First-principles data

Crystal; Symmetry; System; Functional; Remark; Result; experiment
NiCo2HfO6; R3; +1.6% biaxial strain in the (0001) plane; MACE-MPA-0 (machine-learned potential); -; volume per atom 10.7 A^3/atom; -
ScInAl2O6; No. 8; -; DFT-PBEsol; doubtful; direction-averaged hole mass mh (harmonic mean) 2.265 m0; -
Ru3Pt; No. 44; with the lattice vectors of Ru3Ni; SevenNet-0 (machine-learned potential); -; bulk modulus B 438 GPa; -
BeSn2ZnTe4; C2/m; -3% biaxial strain in the (001) plane, other dimensions held; DFT-PBEsol; -; "mean density of states in a window of roughly ±0.2 eV centred on EF 0.288 states/eV per atom; average in-plane normal stress (+ tensile, − compressive) -4.109 GPa"; -
C3BrN; No. 11; at 2 gigapascals; PBEsol+D3; -; volume per atom 15.3 A^3/atom; -
C8H7BrSe2; No. 2; -; r2SCAN+D3(BJ)-ATM; -; volume per atom 12.9 A^3/atom; -
NaC; No. 71; -; MN15; -; calculated energy band gap 5.86 eV; -
Fe2Ir3; No. 12; ↑↑ spin arrangement; TM; -; "mean density of states in a window of roughly ±0.4 eV centred on EF 1.022 states/eV per atom; spin polarization P close to the Fermi level -2.33 %; largest atomic spin magnetic moment 2.530 μ_B"; -
Ta3WTi2C6; No. 164; -; DFT (r2SCAN); -; "a-axis lattice constant 3.117 angstrom; lattice parameter c 15.23 angstrom; volumetric mass density 11.59 g/cc; average distance from each atom to its closest neighbor 2.194 angstrom; minimum first-shell distance around Ti 2.189 angstrom; longest Ti bond length in the first coordination shell 2.200 angstrom"; -
YCrFeCoC; No. 47; -; DFT (LDA); -; volume per atom 11.6 A^3/atom; -
GeClBr; No. 12; at 6 gigapascals; r2SCAN+rVV10; -; "longest Ge bond length in the first coordination shell 2.954 angstrom; relative change in volume ΔV/V0 -18.98 %"; -
AgGaTe2; No. 38; -; SevenNet-l3i5 (machine-learned potential); -; volume per atom 32.2 A^3/atom; AgGaTe2 (I-42d): volume 29.51 Å³/atom (diffraction)
Co4CuIn5; No. 123; -; hybrid DFT (HSE06); -; net spin moment 0.53 μB per atom; -
CaPt6B2; No. 191; at 3 gigapascals; r2SCAN+SOC; -; volume per atom 16.0 A^3/atom; -
MgRuCuZn; No. 47; (001) in-plane biaxial strain of +1.2%; vdW-DF2; -; "mean density of states in a window of roughly ±0.2 eV centred on EF 0.467 states/eV per atom; mean Fermi speed 3.959 10⁵ m/s; E_strained − E_unstrained 2.337 meV/atom; average in-plane normal stress (+ tensile, − compressive) 2.061 GPa"; -
VNiGa; No. 194; -; hybrid DFT (HSE06); -; "elastic constant C33 267.7 GPa; elastic constant C44 37.33 GPa; ν (Hill average) 0.346; polycrystalline longitudinal sound velocity 5.840 km s⁻¹; vt (polycrystal) 2.837 km s⁻¹; Debye temperature from elastic wave velocities 409.3 K"; -
Mg2Pt3Si; No. 166; -; DFT (r2SCAN); -; "volumetric mass density 11.44 g/cc; average distance from each atom to its closest neighbor 2.568 angstrom; a-axis lattice constant 5.433 angstrom; lattice parameter c 11.27 angstrom; avg. NN distance at the Pt site (12 neighbors) 2.805 angstrom"; -
Ag2ZnGeSe3Te; No. 8; -; DFT (r2SCAN); -; E_f -0.32 eV atom⁻¹; -
C4H10; No. 14; -; mTASK; -; electron band mass 2.05 m0; -
GdSn; No. 221; -; DFT-PBEsol; -; "volumetric mass density 8.624 g/cc; average distance from each atom to its closest neighbor 3.256 angstrom; a-axis lattice constant 3.759 angstrom; avg. NN distance at the Gd site (8 neighbors) 3.256 angstrom"; -
In2Ga5P7; No. 160; under uniaxial strain of +1.5% in the [0001] direction; GAM; -; calculated smallest direct gap 1.345 eV; -
MgCdHg2Se4; R3m; R3m order with 20% unlike pairs; hybrid DFT (HSE06); -; "a-axis lattice constant 4.330 angstrom; lattice parameter c 42.26 angstrom; volumetric mass density 6.199 g/cc; average distance from each atom to its closest neighbor 2.634 angstrom"; -
CrRhPtPd; No. 99; (100) in-plane biaxial strain of -1.5%; hybrid DFT (HSE06); -; calculated energy band gap 0.00 eV; -
Sr2Ca2AsBiO; No. 107; +3% equibiaxial strain in (110), other strain components zero; DFT (r2SCAN); -; electron band mass 0.25 m0; -
Sr3PbH2; No. 63; -; SevenNet-l3i5 (machine-learned potential); doubtful: it relaxed to a cell whose proportions differ from the given one's by over 8%; "G_Hill 15.07 GPa; modulus of elasticity (Hill average) 39.23 GPa; ν (Hill average) 0.301; polycrystalline longitudinal sound velocity 3.284 km s⁻¹; vt (polycrystal) 1.751 km s⁻¹; Debye temperature from elastic wave velocities 195.2 K"; -
TiCoCu; No. 107; -; MACE-MPA-0 (machine-learned potential); -; volume per atom 13.0 A^3/atom; -
Co5Ag3; Pmm2; -; DFT (r2SCAN); -; volume per atom 13.6 A^3/atom; -
Cd2Sn2ZnSe5; R3m; -; DFT (r2SCAN); -; "a-axis lattice constant 4.055 angstrom; lattice parameter c 49.99 angstrom; volumetric mass density 6.455 g/cc; average distance from each atom to its closest neighbor 2.847 angstrom; minimum first-shell distance around Se 2.725 angstrom; longest Se bond length in the first coordination shell 2.974 angstrom"; -
Sc3Ni2Hg; P4/mmm; -; DFT (r2SCAN); -; volume per atom 17.5 A^3/atom; -
AlCrRh4Ga2; No. 123; at 6 gigapascals; hybrid DFT (HSE06); -; calculated energy band gap 0.00 eV; -
NaIn2I3; Immm; -; hybrid DFT (HSE06); -; calculated smallest direct gap 2.543 eV; -
ordered Ca2Sn0.5Ge0.5Se3; No. 12; -; SevenNet-l3i5 (machine-learned potential); -; bulk modulus B 45 GPa; -